NbP(11-20) (space group No. 187), 4.9 Å thick by r²SCAN => work function φ 4.37 eV
TiNiSi2 (space group Pmmn), neutral Ti vacancy, 32-atom cell, from the pure elements by PET-OMat-S (machine-learned potential) => energy of formation 1.48 eV
BiScSTe2, Zn substituting for Sc in a sheet, 25% Zn by HSE03 => computed largest spacing between adjacent energy levels near the Fermi level 1.160 eV, computed energy of the lowest unoccupied state relative to the highest occupied state 0.000 eV
Ta<sub>2</sub>HfSi<sub>6</sub>(001) (space group No. 21), 6.6 Å thick by r²SCAN => γ<sub>surf</sub> 2.47 J/m2
Al4AsP3 (space group P-43m), neutral Al vacancy, 32-atom cell by PBE => average outward displacement of the defect's nearest neighbors -0.053 Å, maximum host-atom displacement Δr<sub>max</sub> 0.234 Å
BiAsSeTe2 (space group R3m), sheet, 2 layers by HSE06@PBE => computed VBM–CBM gap 0.63 eV
InTlS<sub>2</sub>-II(11-20), 3.8 Å thick by PBEsol => γ<sub>surf</sub> 0.23 J/m2
GeBiSbSe4 (space group R3m) by rev-vdW-DF2 => computed VBM–CBM gap 0.30 eV
AgPtSr<sub>2</sub>As<sub>2</sub> (space group No. 187) by PBE (remark: doubtful) => electronic DOS in a window of about ±0.4 eV centered on the Fermi energy 0.351 states/eV per atom
Al<sub>3</sub>GaN<sub>3</sub>P (space group No. 156), silicon substitutional on aluminum (next to 1 N), 1/12 substitution by PBE => unit-cell parameter a 3.316 Å, cell length c 10.96 Å, average distance from the dopant site to its nearest neighbor 1.838 Å, volumetric strain based on volume per atom -0.077 %
ordered Sn<sub>0.1875</sub>Si<sub>0.3125</sub>Ge<sub>0.5</sub> (space group No. 1), neutral tin vacancy defect (site 2 of 3), pure-element reservoirs, 32-atom supercell by PBEsol (remark: doubtful: it includes the strain energy of another functional's geometry) => energy of formation 2.87 eV
HfTi<sub>2</sub>CN<sub>2</sub> (space group No. 44), zirconium substitutional on titanium (site 2 of 2), 1/10 substitution by PBE (remark: doubtful: it includes the strain energy of another functional's geometry) => energy of substitution 0.08 eV
InGaBAs3 (space group P3m1), (11-20) surface, 5.9 Å film by r²SCAN (remark: doubtful: it includes the strain energy of another functional's geometry) => γ<sub>surf</sub> 0.48 J/m2
ordered Hf<sub>0.5</sub>Ti<sub>0.5</sub>N(010) (space group No. 59), 8.8 Å thick by SevenNet-l3i5 (machine-learned potential) => γ<sub>surf</sub> 1.42 J/m2
Ge<sub>2</sub>Sc<sub>2</sub>S<sub>5</sub> (space group No. 164), atomically thin sheet, thickness 1 layer by PBE => conduction band minimum below the vacuum level 5.03 eV
MnMgGe(001) (space group No. 129), 12.9 Å thick by SevenNet-0 (machine-learned potential) => γ<sub>surf</sub> 0.31 J/m2
K<sub>5</sub>RbCl<sub>6</sub> (space group No. 12) by HSE06@PBE => computed smallest direct gap 6.540 eV
Al<sub>2</sub>Ga<sub>3</sub>As<sub>3</sub>Sb<sub>2</sub>(11-20) (space group No. 160), 8.3 Å thick by PBEsol => γ<sub>surf</sub> 0.60 J/m2
WNbTaC<sub>3</sub> (space group No. 44) by RPBE => electronic DOS in a window of about ±0.2 eV centered on the Fermi energy 0.402 states/eV per atom
AlSc<sub>3</sub>YN<sub>5</sub> (space group No. 160), neutral scandium vacancy defect (site 2 of 3), pure-element reservoirs, 30-atom supercell by AM05 (remark: doubtful: it includes the strain energy of another functional's geometry) => energy of formation 9.63 eV
Sc3Ta3Al2N2 (space group Amm2) by RPBE => electronic DOS in a window of about ±0.4 eV centered on the Fermi energy 0.550 states/eV per atom
InGa2AlO6 (space group R3) by r²SCAN => computed VBM–CBM gap 3.67 eV
ordered Hf<sub>0.5</sub>Ti<sub>0.5</sub>Si (space group No. 31), germanium substitutional on silicon (next to 3 Hf, 2 Si and 4 Ti), 1/16 substitution by PBEsol => electronic DOS in a window of about ±0.4 eV centered on the Fermi energy 0.346 states/eV per atom
CrSi2-type TaGe<sub>2</sub>(0001), 6.7 Å thick by PET-OMAD-S (machine-learned potential) (remark: doubtful) => γ<sub>surf</sub> 1.77 J/m2
BaSb2O6 (space group P-31m) by PBE => unit-cell parameter a 5.390 Å, cell length c 5.842 Å [lab value: a = 5.304, c = 5.76 Å (lower of two quoted experimental values)]
rhombohedral KNbO3 (space group R3m), Sr substituting for K, 25% Sr by PBE (remark: doubtful) => net spin magnetization integrated over the cell 0.250 μB, largest on-site spin moment 0.052 μB
WNbSe<sub>4</sub> (space group No. 187), vanadium substitutional on tungsten, 1/4 substitution by PBE+D3(BJ) => energy of substitution -0.22 eV
3R-WS<sub>2</sub>, atomically thin sheet, thickness 1 layer by SCAN => ionization potential (IP) 5.93 eV [lab value: WS2 (R3m): ionisation energy 5.74 eV (film, 1 layer)]
ordered SnS<sub>1.75</sub>Te<sub>0.25</sub> (space group No. 160), neutral sulfur-on-tin antisite defect (next to 5 S and 1 Te), pure-element reservoirs, 24-atom supercell by PBEsol (remark: doubtful) => energy of formation 2.31 eV
body-centered cubic V by PBEsol => electronic DOS in a window of about ±0.2 eV centered on the Fermi energy 1.703 states/eV per atom, mean magnitude of the group velocity on the Fermi surface 4.101 10⁵ m/s
Bi<sub>2</sub>Sb<sub>4</sub>Te<sub>9</sub> (space group No. 8) by r2SCAN+D3(BJ) => mean spacing of neighbouring layers 10.38 Å
Zr4C3N (space group Pm-3m) by PW91 => E<sub>form</sub> -1.21 eV/atom